{"compound": "TiMoSi3C5", "space_group": "P3m1", "method": "r²SCAN", "volume [Å³ per atom]": 11.4}
{"compound": "BaScCuTe₃", "space_group": "#63", "method": "PET-MAD-S 1.6 (machine-learned potential)", "volume [Å³ per atom]": 29.5}
{"compound": "ordered Sn₀.₅Si₀.₅O₂", "space_group": "#65", "method": "SevenNet-l3i5 (machine-learned potential)", "volume [Å³ per atom]": 10.1}
{"compound": "BaMgAg₂Al₂", "space_group": "#164", "method": "HISS+SOC", "volume [Å³ per atom]": 24.4}
{"compound": "Ta₆NiPt₃", "space_group": "#38", "system": "-0.75% biaxial strain parallel to (100)", "method": "r²SCAN", "volume [Å³ per atom]": 16.4}
{"compound": "Y₃GaN", "space_group": "#221", "method": "HSE06", "volume [Å³ per atom]": 21.2}
{"compound": "La₂Al₃C", "space_group": "#44", "method": "r²SCAN", "volume [Å³ per atom]": 21.5}
{"compound": "hexagonal diamond silicon", "space_group": "#194", "system": "-2% biaxial strain parallel to (112̄0)", "experiment": "unstrained Si (Fd-3m): volume = 20.02 Å³/atom (300 K, diffraction)", "method": "CAM-B3LYP", "volume [Å³ per atom]": 19.5}
{"compound": "strontium peroxide (SrO₂)", "space_group": "#63", "experiment": "SrO2 (I4/mmm): volume = 13.76 Å³/atom (diffraction)", "method": "optB88-vdW", "remark": "doubtful: it relaxed to a cell whose proportions differ from the given one's by over 8%", "volume [Å³ per atom]": 17.1}
{"compound": "NbPt₃", "space_group": "#221", "experiment": "NbPt3 (P21/m): volume = 15.35 Å³/atom (diffraction)", "method": "LDA", "volume [Å³ per atom]": 15.1}
{"compound": "Sr4BaS5", "space_group": "I4/mmm", "method": "r²SCAN", "volume [Å³ per atom]": 28.8}
{"compound": "TaPO", "space_group": "#14", "method": "SevenNet-0 (machine-learned potential)", "volume [Å³ per atom]": 14.5}
{"compound": "ZrRhPdAg", "space_group": "#47", "method": "PET-MAD-S 1.6 (machine-learned potential)", "volume [Å³ per atom]": 16.3}
{"compound": "KAuO2", "space_group": "Cmcm", "system": "-0.75% biaxial strain in the (001) plane", "experiment": "unstrained KAuO2 (Pmmm): volume = 15.75 Å³/atom (diffraction)", "method": "PET-OMAD-S (machine-learned potential)", "volume [Å³ per atom]": 18.9}
{"compound": "ordered Mg₀.₅Hg₀.₅Te", "space_group": "#156", "method": "PBEsol", "volume [Å³ per atom]": 34.0}
{"compound": "InGa₂AlSb₄", "space_group": "#12", "method": "LDA", "volume [Å³ per atom]": 24.0}
{"compound": "Hf4TaW3Si4", "space_group": "I-42m", "system": "-2.25% biaxial strain in the (001) plane", "method": "HSE06", "volume [Å³ per atom]": 16.4}
{"compound": "GeSi3", "space_group": "R-3", "system": "+1% uniaxial strain along [0001]", "method": "Tersoff (force field)", "volume [Å³ per atom]": 19.0}
{"compound": "Mg₂Zn₃Se₂Te₃", "space_group": "#160", "method": "r²SCAN", "volume [Å³ per atom]": 27.9}
{"compound": "CsN₂", "space_group": "#139", "method": "MS-PBEl", "volume [Å³ per atom]": 28.2}
{"compound": "MgZn₂S₃", "space_group": "#36", "method": "r²SCAN", "volume [Å³ per atom]": 20.6}
{"compound": "Fe₃Al₂Pb", "space_group": "#187", "method": "r2SCAN+rVV10", "volume [Å³ per atom]": 16.3}
{"compound": "Sc₂B", "space_group": "#164", "method": "HSE06+D3(BJ)", "volume [Å³ per atom]": 20.2}
{"compound": "Sr2Ca2Cd2P2BiSb", "space_group": "Cm", "method": "optB88-vdW", "volume [Å³ per atom]": 29.4}
{"compound": "NbO", "space_group": "Pm-3m", "system": "-0.5% uniaxial strain along [111]", "experiment": "unstrained NbO (Pm-3m): volume = 12.44 Å³/atom (diffraction)", "method": "PBEsol", "volume [Å³ per atom]": 12.2}
{"compound": "V2ZnN", "space_group": "P63/mmc", "method": "r²SCAN", "volume [Å³ per atom]": 11.5}
{"compound": "γ′-gallium selenide", "experiment": "GaSe (P63/mmc): volume = 24.13 Å³/atom (diffraction)", "method": "r2SCAN+D3(BJ)", "volume [Å³ per atom]": 24.6}
{"compound": "InGa2Sb2P", "space_group": "Cmc21", "method": "PET-OMAD-S (machine-learned potential)", "volume [Å³ per atom]": 27.1}
{"compound": "Cu₂Hg₂In₂TeS₅", "space_group": "#1", "method": "MACE-MPA-0 (machine-learned potential)", "volume [Å³ per atom]": 25.1}
{"compound": "MgSnBr₆", "space_group": "#148", "system": "+3% biaxial strain parallel to (0001)", "method": "r²SCAN", "volume [Å³ per atom]": 30.1}
{"compound": "RuCu₈", "space_group": "#139", "system": "at 9 GPa", "method": "HISS", "volume [Å³ per atom]": 11.5}
{"compound": "Ge₅C₃", "space_group": "#8", "system": "-1% biaxial strain parallel to (001)", "method": "PET-OMat-S (machine-learned potential)", "volume [Å³ per atom]": 14.7}